First-principles data

PBE+D3 gives Sb₂STe₂ (space group R3m) (at 3 GPa) a cell volume per atom of 27.9 A^3/atom. PBE+D3(BJ) predicts that hcp copper (+1.6% biaxial strain in the (0001) plane) has a cell volume per atom of 11.6 A^3/atom. Measurements on unstrained Cu (Fm-3m) find a volume of 11.83 Å³/atom (diffraction). MEAM (force field) gives MnFeCo2 (space group P4/mmm) a cell volume per atom of 11.5 A^3/atom. PBE gives Ti2CO2 (space group I-4m2) (at 2 GPa) a cell volume per atom of 13.0 A^3/atom. GFN1-xTB (tight binding) gives Al₄P₃As (space group Cm) (+2.4% biaxial strain in the (001) plane) a cell volume per atom of 22.0 A^3/atom. PBE predicts that TiMoN₂ (space group P3̄m1) has a cell volume per atom of 9.9 A^3/atom. r2SCAN predicts that MgZn₃O₄ (space group P3m1) has a cell volume per atom of 11.8 A^3/atom. PET-OMAD-S (machine-learned potential) predicts that Sc₂YAlN₄ (space group P4/mmm) has a cell volume per atom of 11.5 A^3/atom. r2SCAN+rVV10 predicts that BaTaO₃ (space group Pm3̄m) (+1% biaxial strain in the (111) plane) has a cell volume per atom of 13.8 A^3/atom. MACE-MPA-0 (machine-learned potential) gives TiCo (space group R3̄m) a cell volume per atom of 13.4 A^3/atom. PET-MAD-S 1.6+D3(BJ) (machine-learned potential) gives germanium disulphide (space group P4₂/nmc) (-4.5% biaxial strain in the (001) plane) a cell volume per atom of 21.2 A^3/atom. As measured, unstrained GeS2 (I-42d) has a volume of 22.88 Å³/atom (diffraction). MACE-MPA-0+D3(BJ) (machine-learned potential) gives BaPbZrHfO₆ (space group I4̄) a cell volume per atom of 14.5 A^3/atom. PET-OMat-S (machine-learned potential) gives Zr₆CoAl₂ (space group P6̄2m) (+3% uniaxial strain along [11-20]) a cell volume per atom of 20.5 A^3/atom. PET-OMat-S (machine-learned potential) predicts that Rb₂LiBiCl₆ (space group P4/mmm) has a cell volume per atom of 32.4 A^3/atom. PBEsol gives Hg2Ge2N3Cl3 (space group R3) a cell volume per atom of 17.0 A^3/atom. LDA gives Cd₂SSe (space group Cm) (Cm order with 50% unlike pairs) a cell volume per atom of 25.9 A^3/atom.